## monoclinic Li5TiP3 (C2/c, #15)
GGA-PBEsol results
theoretical Eg: 0.6 eV

## bismuth telluride (Bi2Te3), two-dimensional (2D) nanosheet
DFT-LDA results
theoretical Eg: 0.9 eV

## monoclinic ordered Sn0.25Ge0.5Si0.25O2 (P2/m, #10), -0.5% biaxial strain in the (001) plane
RPBE results
theoretical Eg: 1.9 eV

## 2H-silver cobalt oxide (P6_3/mmc, #194), +0.75% biaxial strain in the (0001) plane
HSE results
remark: doubtful: the step to a band edge, which was taken from another method's bands, may not hold here
theoretical Eg: 2.6 eV

## SnSSe (P3m1)
HSE03 results
theoretical Eg: 0.0 eV
measured: SnSSe (alloy, P-3m1): band gap = 1.59 eV (nanostructure, diffuse reflectance)

## cubic barium titanate, +1.12% shear strain between [001] and [110]
PBEsol0 results
theoretical Eg: 3.7 eV
measured: unstrained BaTiO3 (Pm-3m): band gap = 3.41 eV (thermal gap from high-temperature equilibrium conductivity (above 600 C), conductivity minimum vs PO2)

## TlBr (F-43m), on the lattice of TlCl
HSE06@PBE results
theoretical Eg: 3.4 eV
measured: unstrained TlBr (Pm-3m): band gap = 2.8 eV

## tetragonal ordered K0.5Na0.5GaTe2 (I422, #97)
GGA-PBEsol results
theoretical Eg: 0.3 eV